Simulation summary

tetragonal LaCuOSe (space group P4/nmm) by GW (G0W0 from PBE) -> computed bandgap energy 2.49 eV [observed: band gap 2.8 eV (ZrCuSiAs type)]
monoclinic In₆AsSb₅ (space group Cm), with the lattice vectors of Ga₆AsSb₅ by GGA-PBEsol -> computed bandgap energy 0.00 eV
ErAl2 (space group Fd-3m) by GGA-PBE -> computed bandgap energy 0.00 eV
monoclinic SnGeSb₂Te₅ (space group Cm), under biaxial strain of -1% in the (010) plane by DFT-LDA -> computed bandgap energy 0.00 eV
W2Re (space group Fmmm), +2% biaxial strain in the (001) plane by GGA-PBEsol -> computed bandgap energy 0.00 eV
InAl5Sb6 (space group C222) by HSE06@PBE -> computed bandgap energy 1.66 eV
Cd2PCl (space group P3m1) by HSE -> computed bandgap energy 0.00 eV
monoclinic CdZnMo₂O₈ (space group P2), under biaxial strain of -0.8% in the (100) plane by GGA-PBEsol -> computed bandgap energy 2.25 eV
monoclinic Bi₃SbTe₆ (space group Cm) by revPBE+D3(BJ) -> computed bandgap energy 0.17 eV
tetragonal AuZn₂ (space group I4/mmm) by vdW-DF-cx -> computed bandgap energy 0.00 eV
Ba2S3 (space group I41md) by GW (G0W0 from PBE) -> computed bandgap energy 2.95 eV
In2AlP2As (space group P3m1) by HSE03 -> computed bandgap energy 1.25 eV
orthorhombic CuCdGa₄Bi₄ (space group C222), P = 4.5 GPa by GGA-PBEsol -> computed bandgap energy 0.00 eV
trigonal InGa₃N₄ (space group P3m1), -0.8% [0001] uniaxial strain by HSE06@PBE -> computed bandgap energy 1.50 eV [observed: In0.25Ga0.75N (alloy, wurtzite, P63mc): band gap 2.71 eV (film, spectroscopic ellipsometry)]
trigonal BaSrPbSnO₆ (space group P3m1) by HSE -> computed bandgap energy 3.06 eV
hexagonal TiC (space group P6₃/mmc), under biaxial strain of +1% in the (101̄0) plane by GGA-PBE -> computed bandgap energy 0.00 eV
tetragonal TaW₆ (space group I4/mmm), under biaxial strain of +1.5% in the (001) plane by rVV10 -> computed bandgap energy 0.00 eV
tetragonal Ca₂FeNiO₆ (space group P4/mmm) by BLYP -> computed bandgap energy 0.00 eV
rhombohedral MoAsI (space group R3m), +1% [11̄00] uniaxial strain by DFT-LDA -> computed bandgap energy 0.00 eV
tetragonal GeHfO₃ (space group I4/m) by HSE06@PBE -> computed bandgap energy 3.01 eV
SnPBr (space group P3m1) by r²SCAN+rVV10 -> computed bandgap energy 0.87 eV
trigonal Pt₂CdSe₃ (space group P3̄m1) by HSE -> computed bandgap energy 0.00 eV
trigonal TaNbVN₃ (space group P3m1), +3% [0001] uniaxial strain by GGA-PBEsol -> computed bandgap energy 0.00 eV
tetragonal H (space group I4/mmm) by r²SCAN -> computed bandgap energy 9.54 eV [observed: H2 (solid, P63/mmc): optical gap 11.1 eV (solid hydrogen, absorption edge, approximate)]